Calculated properties

Calculations on monoclinic ZnPTe3 in C2/m with PBE+D2 (remark: doubtful: the gap is so narrow that the bands may be crossed or inverted) yield a calculated bandgap energy of 0.14 eV.
Calculations on a neutral H interstitial in zinc-blende TiC in F-43m (32-atom cell, Ti-rich) with DFT (PBE) (remark: doubtful: it includes the strain energy of another functional's geometry) yield a formation enthalpy of -0.06 eV.
Calculations on the Cd_Sn defect in rhombohedral Sn2CuAuNi4 in R-3m (substituted fraction x = 1/8) with DFT (PBEsol) yield a near-Fermi-level density of states (DOS, window half-width ≈ 0.4 eV) of 0.569 states/eV per atom.
Calculations on the (1 0 0) tetragonal SnP surface in I4mm (film 7.6 angstroms in thickness) with PW91 (remark: doubtful: it includes the strain energy of another functional's geometry) yield a specific surface energy of 0.54 J m⁻².
Calculations on cubic ordered Sn0.5Ge0.5 in F-43m with revPBE yield a near-Fermi-level density of states (DOS, window half-width ≈ 0.4 eV) of 0.076 states/eV per atom.
With DFT (PBE), we obtain for 6H-MgRbF3 a calculated largest energy gap near the Fermi level of 7.028 eV and a calculated HOMO-LUMO gap of 7.028 eV.
With DFT (PBEsol), we obtain for the neutral Vac_Pa defect in tetragonal PaYO4 in I41/amd (calculated in a cell of 24 atoms) an average outward breathing displacement of the defect's nearest neighbours of 0.126 angstrom and a largest atomic shift in the host crystal of 0.161 angstrom.
Calculations on the neutral Vac_As defect (site 1 of 3) in monoclinic ordered InP0.4As0.6 in Cm (30-atom host supercell, chemical potentials taken from the elemental phases) with SevenNet-0 (machine-learned potential) yield a formation enthalpy of 1.56 eV.
With DFT (PBE), we obtain for the (1 0 0) tetragonal Co2CaAs2 surface in I4/mmm (film 6.0 angstroms in thickness) an average nearest-neighbor distance of 2.412 angstrom, a film thickness (nucleus to nucleus) of 4.433 angstrom and a minimum distance between any two atoms of 2.203 angstrom.
With B3LYP, we obtain for the S_N defect (site 2 of 4) in α-Si3N4 in P31c (substituted fraction x = 1/16) (remark: doubtful: the run may have ended in a false, metastable or unconverged electronic or spin state) a calculated largest energy gap near the Fermi level of 3.931 eV, a calculated HOMO-LUMO gap of 0.000 eV, a cell spin magnetic moment of 0.500 μ_B and a max. atomic spin moment m_s of 0.021 μ_B. In experiments on undoped Si3N4 (P31c), the optical gap is 5.6 eV (powder, diffuse reflectance edge).
Calculations on the neutral Vac_Si defect (site 1 of 2) in monoclinic GeSi2N4 in Cc (calculated in a cell of 28 atoms) with DFT (PBEsol) (remark: doubtful) yield a max. atomic spin moment m_s of 0.269 μ_B.
With DFT-LDA, we obtain for the (11-20) trigonal GeSi2 surface in P-3m1 (7.8 Å thick hydrogen-passivated film) a calculated direct band gap of 1.145 eV.
Calculations on P substituting for Ge (site 1 of 2) in Si3C2Ge in Pm (1 in 4) with DFT (PBE) yield a near-Fermi-level density of states (DOS, window half-width ≈ 0.4 eV) of 0.135 states/eV per atom.
With DFT (PBEsol), we obtain for the (010) surface of In2GaP3 in Imm2 (6.1 Å film) an EA of 4.52 eV.
With SevenNet-l3i5+D3(BJ) (machine-learned potential), we obtain for monoclinic In6Te2Se3S in Cm a ΔH_f of -0.43 eV/atom.
With TPSS, we obtain for monoclinic CaAs3 in C2/m a near-Fermi-level density of states (DOS, window half-width ≈ 0.4 eV) of 0.109 states/eV per atom.
With DFT (PBEsol), we obtain for the Cd_Li defect in orthorhombic Li2Si2O5 in Ccc2 (12.5% Cd doping) a calculated largest energy gap near the Fermi level of 3.396 eV and a calculated HOMO-LUMO gap of 0.000 eV.
With DFT (r2SCAN), we obtain for the neutral Te_S defect (site 2 of 3) in a sheet of ZrHfS3Te (calculated in a cell of 36 atoms) a calculated largest energy gap near the Fermi level of 0.212 eV and a calculated HOMO-LUMO gap of 0.212 eV.
With PET-OMat-S+D3(BJ) (machine-learned potential), we obtain for monoclinic Sb4Se3SI4 in Pm a volume of 30.3 Å^3/atom.
Calculations on a 2D slab of monoclinic PdPtTe2Se2 in Pm (1L nanosheet) with vdW-DF-cx (remark: doubtful: it includes the strain energy of another functional's geometry) yield a ΔH_f of -0.16 eV/atom.
Calculations on the neutral Li_i defect in rock-salt BaS in Fm-3m (calculated in a cell of 32 atoms) with DFT (PBE) (remark: doubtful) yield a cell spin magnetic moment of 0.240 μ_B and a max. atomic spin moment m_s of 0.002 μ_B.
Calculations on Ta2WNb2MoC3N3 in Cm with DFT (r2SCAN) yield a mean bond length at the Nb site for 6-fold coordination of 2.215 angstrom and a mean bond length at the Mo site for 6-fold coordination of 2.197 angstrom.
Calculations on the Bi_Ti defect in trigonal TiHf3S5Se3 in P3m1 (substituted fraction x = 1/4) with PBE+D3(BJ) (remark: doubtful) yield a cell spin magnetic moment of 0.464 μ_B and a max. atomic spin moment m_s of 0.046 μ_B.
With SevenNet-l3i5 (machine-learned potential), we obtain for the Al_Co defect (next to 4 Co, 4 Ni and 4 Pt) in tetragonal Ni3PtCo3Fe in P-4m2 (substituted fraction x = 1/12) a substitution energy E_sub of -1.57 eV.